Task: estimate the DFT-PBE result for ScIn$_{2}$GaO$_{6}$ (P-6m2).
Answer: lattice constant a 3.428 Å, unit-cell parameter c 12.42 Å, crystallographic density D$_{x}$ 5.787 g/cm3, mean nearest-neighbor separation 2.059 Å and shortest interatomic distance 1.972 Å

Q: What does DFT-PBE give for nickel at a substitutional site in Fe (I4/mmm) (doped with 3.12% nickel and biaxially strained by +3% in the (001) plane)?
A: The lattice constant a is 2.914 Å, the unit-cell parameter c is 2.764 Å, the average distance from the dopant site to its 14 nearest neighbors is 2.649 Å and the relative change in mean atomic volume is 0.563 %.

Q: What does DFT-PBE give for Co (Fm-3m)?
A: The lattice constant a is 3.513 Å, the crystallographic density D$_{x}$ is 9.027 g/cm3, the mean nearest-neighbor separation is 2.484 Å and the Co–neighbour distance averaged over the 12 closest atoms is 2.484 Å.
Experimentally, Co (Fm-3m) has a = 3.561 Å (cubic) and a density of 8.8 g/cm³ (fcc, 298 K).

Q: What does DFT-PBEsol give for P substituting for Si in epsilon-FeSi (P213) (12.5% P)?
A: The lattice constant a is 4.417 Å, the average distance from the dopant site to its 13 nearest neighbors is 2.536 Å and the relative change in mean atomic volume is -0.402 %.

Task: estimate the DFT-PBE result for ordered Mg$_{0.75}$Zn$_{0.25}$O (R-3m).
Answer: lattice constant a 3.024 Å, unit-cell parameter c 29.56 Å, crystallographic density D$_{x}$ 4.304 g/cm3, mean nearest-neighbor separation 2.129 Å and shortest interatomic distance 2.117 Å

Q: What does DFT-PBE give for Al substituting for Ni in B20 NiSi (P213) (6.25% Al)?
A: The lattice constant a is 4.556 Å, the average distance from the dopant site to its 7 nearest neighbors is 2.554 Å and the relative change in mean atomic volume is 2.506 %.

Q: What does DFT-PBEsol give for gold on the nickel site in alpha-NiS (P6$_{3}$/mmc) (16.7% Au substitution)?
A: The lattice constant a is 3.502 Å, the unit-cell parameter c is 5.170 Å, the average distance from the dopant site to its 8 nearest neighbors is 2.567 Å and the relative change in mean atomic volume is 7.685 %.

Task: estimate the DFT-PBE result for Li$_{2}$AgP (P6$_{3}$/mmc).
Answer: lattice constant a 4.352 Å, unit-cell parameter c 7.661 Å, crystallographic density D$_{x}$ 4.036 g/cm3, mean nearest-neighbor separation 2.522 Å and shortest interatomic distance 2.513 Å

Q: What does DFT-PBEsol give for a 2D form of Hf$_{3}$S$_{4}$Se$_{2}$?
A: The lattice constant a is 3.636 Å, the b-axis length is 18.86 Å and the vertical height h between the lowest and highest atoms is 3.241 Å.

Task: estimate the DFT-PBE result for MnBi (P6$_{3}$/mmc).
Answer: lattice constant a 4.305 Å, unit-cell parameter c 5.729 Å, crystallographic density D$_{x}$ 9.534 g/cm3, mean nearest-neighbor separation 2.866 Å and shortest interatomic distance 2.864 Å
Experiment gives it a = 4.31 Å (NiAs type) and a density of 9.013 g/cm³ (low-temperature phase (LTP), calculated from unit cell).

Task: estimate the DFT-PBEsol result for lanthanum on the cerium site in CeMo$_{2}$CSi$_{2}$ (Cmmm) (+1% biaxial strain in the (110) plane (indexed on the ordered cell), 1 in 4).
Answer: lattice constant a 5.893 Å, b-axis length 5.974 Å, unit-cell parameter c 5.351 Å, average distance from the dopant site to its 2 nearest neighbors 2.715 Å and relative change in mean atomic volume 0.400 %

Task: estimate the DFT-r2SCAN result for Zn substituting for Al (site 1 of 3) in MoAl5 (P6322) (1 in 30).
Answer: lattice constant a 4.859 Å, unit-cell parameter c 8.844 Å, average distance from the dopant site to its 12 nearest neighbors 2.764 Å and relative change in mean atomic volume -0.189 %

Q: What does DFT-r2SCAN give for Pb substituting for Al in GaAlAsSb (R3m) (1 in 7)?
A: The lattice constant a is 4.229 Å, the unit-cell parameter c is 20.61 Å, the average distance from the dopant site to its 4 nearest neighbors is 2.861 Å and the relative change in mean atomic volume is 2.906 %.

Task: estimate the DFT-r2SCAN result for HfZr4 (P-6m2).
Answer: lattice constant a 3.236 Å and unit-cell parameter c 25.65 Å

Task: estimate the DFT-PBEsol result for Sn substituting for As (8-fold site) in CsRbSiAs2 (Ima2) (1 in 12).
Answer: lattice constant a 6.453 Å, b-axis length 14.20 Å, unit-cell parameter c 7.456 Å, average distance from the dopant site to its 2 nearest neighbors 2.612 Å and relative change in mean atomic volume 2.378 %

Q: What does DFT-PBE give for FeCl$_{2}$ (P4$_{2}$/mnm) (remark: not the ground state)?
A: The lattice constant a is 5.946 Å, the unit-cell parameter c is 3.578 Å, the crystallographic density D$_{x}$ is 3.328 g/cm3, the mean nearest-neighbor separation is 2.444 Å and the shortest interatomic distance is 2.444 Å.
As measured, FeCl2 (CdCl2 type, R-3m) has a density of 3.16 g/cm³ (artificial material).

Q: What does DFT-PBE give for beryllium on the aluminum site in CuPt-ordered Ga$_{0.5}$Al$_{0.5}$As (R3m) (1 out of 7)?
A: The lattice constant a is 4.020 Å, the unit-cell parameter c is 19.81 Å, the average distance from the dopant site to its 4 nearest neighbors is 2.293 Å and the relative change in mean atomic volume is -2.106 %.

Q: What does DFT-PBEsol give for iron on the titanium site in ordered BaZr$_{0.5}$Ti$_{0.5}$O$_{3}$ (Fm-3m) (1 out of 4)?
A: The lattice constant a is 8.149 Å, the average distance from the dopant site to its 6 nearest neighbors is 1.971 Å and the relative change in mean atomic volume is -0.605 %.

Q: What does DFT-r2SCAN give for cadmium on the magnesium site in MgHfB$_{4}$ (Pmmm) (1 out of 4)?
A: The lattice constant a is 3.129 Å, the b-axis length is 3.514 Å, the unit-cell parameter c is 5.379 Å, the average distance from the dopant site to its 12 nearest neighbors is 2.568 Å and the relative change in mean atomic volume is 1.644 %.

Q: What does DFT-PBEsol give for Ni$_{2}$TlSe$_{2}$ (I4/mmm)?
A: The lattice constant a is 3.810 Å, the unit-cell parameter c is 13.15 Å, the crystallographic density D$_{x}$ is 8.344 g/cm3, the mean nearest-neighbor separation is 2.534 Å and the shortest interatomic distance is 2.339 Å.
Experimentally, Ni2TlSe2 (I4/mmm) has a = 3.866 Å (X-ray diffraction).

Task: estimate the DFT-PBE result for MgCd2Zn3O6 (P3m1).
Answer: lattice constant a 3.388 Å and unit-cell parameter c 16.67 Å

Q: What does DFT-r2SCAN give for Ga substituting for C in lonsdaleite (C) (P63/mmc) (1 in 72)?
A: The lattice constant a is 2.524 Å, the unit-cell parameter c is 4.209 Å, the average distance from the dopant site to its 4 nearest neighbors is 1.797 Å and the relative change in mean atomic volume is 2.639 %.

Task: estimate the PBE+D3(BJ) result for ordered Mo$_{0.5}$W$_{0.5}$Se$_{1.5}$Te$_{0.5}$ (P3m1).
Answer: lattice constant a 3.328 Å and unit-cell parameter c 25.94 Å

Q: What does DFT-PBE give for oxygen on the nitrogen site (site 2 of 2) in Ta$_{5}$NbN$_{3}$ (Cm) (1 out of 9)?
A: The lattice constant a is 5.303 Å, the b-axis length is 9.215 Å, the unit-cell parameter c is 4.982 Å, the average distance from the dopant site to its 6 nearest neighbors is 2.183 Å and the relative change in mean atomic volume is 0.201 %.